With mBEEF, we obtain for Pb incorporated on the Bi sublattice (PbBi) in BiSc4S2 (P21/m, #11) (1 in 4) an electronic DOS in a window of about ±0.4 eV centered on the Fermi energy of 0.561 states/eV per atom.
Calculations on CuV5 (C2/m, #12) with HSE06 hybrid DFT yield an electronic DOS in a window of about ±0.4 eV centered on the Fermi energy of 0.696 states/eV per atom.
Calculations on Zr5TiC6 (C2/m) with r2SCAN+SOC yield an electronic DOS in a window of about ±0.4 eV centered on the Fermi energy of 0.138 states/eV per atom.
Calculations on Sc incorporated on the Y sublattice (ScY) in CaCu5-type Fe5Y (1 in 6) with DFT (PBEsol) yield an electronic DOS in a window of about ±0.4 eV centered on the Fermi energy of 0.987 states/eV per atom, a near-EF spin polarization of 0.93 %, a total magnetization of the cell of 53.21 μB and a maximum local spin moment of 2.020 μB.
With HISS, we obtain for Zn3Au2Ni (P4/mmm, #123) an electronic DOS in a window of about ±0.4 eV centered on the Fermi energy of 0.249 states/eV per atom.
With DFT (PBEsol), we obtain for inverse trirutile V2WO6 an electronic DOS in a window of about ±0.4 eV centered on the Fermi energy of 0.564 states/eV per atom, a near-EF spin polarization of 46.07 % and a maximum local spin moment of 1.285 μB. Experimentally, V2WO6 (P42/mnm) has an ordered moment of 0.9 μB (for V, neutron powder diffraction).
With HSE12, we obtain for NiRh3Ca2 (R-3m, #166) an electronic DOS in a window of about ±0.4 eV centered on the Fermi energy of 0.493 states/eV per atom.
Calculations on Li incorporated on the Cu sublattice (LiCu) in CuZrSi (Pnma, #62) (1 in 8) with r2SCAN meta-GGA yield an electronic DOS in a window of about ±0.4 eV centered on the Fermi energy of 0.413 states/eV per atom.
With DFT-LDA, we obtain for Ga incorporated on the Sn sublattice (GaSn) (next to 4 Si) in ordered Si0.5Sn0.5 (Cm, #8) (25% Ga) an electronic DOS in a window of about ±0.4 eV centered on the Fermi energy of 0.239 states/eV per atom.
Calculations on a neutral missing W atom (VW) (3-fold site) in W2NbTaC3 (R3m, #160) (28-atom cell) with HSE12s yield an electronic DOS in a window of about ±0.4 eV centered on the Fermi energy of 0.302 states/eV per atom.
Calculations on W incorporated on the Sn sublattice (WSn) in Cu3Au-type SnPt3 (1 in 8) with DFT (PBEsol) yield an electronic DOS in a window of about ±0.4 eV centered on the Fermi energy of 0.467 states/eV per atom.
Calculations on Sb incorporated on the Ti sublattice (SbTi) in Ti4O5 (I4/m, #87) (1 in 16) with DFT (PBEsol) yield an electronic DOS in a window of about ±0.4 eV centered on the Fermi energy of 0.455 states/eV per atom.
Calculations on Bi2CaSrBa2 (P-4m2, #115) with r2SCAN+rVV10 yield an electronic DOS in a window of about ±0.4 eV centered on the Fermi energy of 1.089 states/eV per atom and an E_mix (ref. BaCaBi and BaSrBi, both P4/nmm) of 8.299 meV/atom.
With r2SCAN meta-GGA, we obtain for a neutral Rh-on-Si antisite defect (RhSi) in Rh5ZrSi (P4/mmm, #123) (28-atom cell) an electronic DOS in a window of about ±0.4 eV centered on the Fermi energy of 0.924 states/eV per atom.
Calculations on Se incorporated on the O sublattice (SeO) (next to 2 Ru and 1 W) in WRuO5 (Amm2, #38) (1 in 20) with AM05 (remark: doubtful: the cells may differ in a second way, such as a distortion that only some of them made, so their differences needn't come from the stated change) yield an electronic DOS in a window of about ±0.4 eV centered on the Fermi energy of 0.244 states/eV per atom.
With r2SCAN+rVV10, we obtain for a neutral missing Hf atom (VHf) in Co2HfSc (P4/mmm, #123) (32-atom cell) an electronic DOS in a window of about ±0.4 eV centered on the Fermi energy of 0.481 states/eV per atom, a near-EF spin polarization of 10.41 %, a total magnetization of the cell of 6.67 μB and a maximum local spin moment of 1.144 μB.
Calculations on Ta incorporated on the Zr sublattice (TaZr) in Al3Au2RhZrHf2 (Amm2, #38) (1 in 4) with DFT (PBEsol) yield an electronic DOS in a window of about ±0.4 eV centered on the Fermi energy of 0.518 states/eV per atom.
Calculations on Bi incorporated on the As sublattice (BiAs) in Ti3Zr3SiAs2 (P31m, #157) (1 in 6) with HISS yield an electronic DOS in a window of about ±0.4 eV centered on the Fermi energy of 0.335 states/eV per atom.
With optB86b-vdW, we obtain for a neutral Nb vacancy (next to 4 C and 2 N) in Ti2Nb2CN3 (P4mm) (32-atom cell) an electronic DOS in a window of about ±0.4 eV centered on the Fermi energy of 0.430 states/eV per atom.
Calculations on ordered SrGa1.5Al0.5 (P-6m2, #187) with PBEsol+D3 yield an electronic DOS in a window of about ±0.4 eV centered on the Fermi energy of 0.476 states/eV per atom.
Calculations on BiIn2SbO4 (P2/m, #10) with HSE06 hybrid DFT (remark: doubtful) yield an electronic DOS in a window of about ±0.4 eV centered on the Fermi energy of 0.138 states/eV per atom.
With TM, we obtain for ScBaO3 (Pm-3m, #221) an electronic DOS in a window of about ±0.4 eV centered on the Fermi energy of 1.010 states/eV per atom.
With DFT (PBEsol), we obtain for a neutral As-on-In antisite defect (AsIn) (site 2 of 3) in AlIn3N3As (P3m1, #156) (32-atom cell) an electronic DOS in a window of about ±0.4 eV centered on the Fermi energy of 0.089 states/eV per atom.
Calculations on a neutral missing Y atom (VY) in Zn4YCa (Immm, #71) (24-atom cell) with r2SCAN meta-GGA yield an electronic DOS in a window of about ±0.4 eV centered on the Fermi energy of 0.603 states/eV per atom.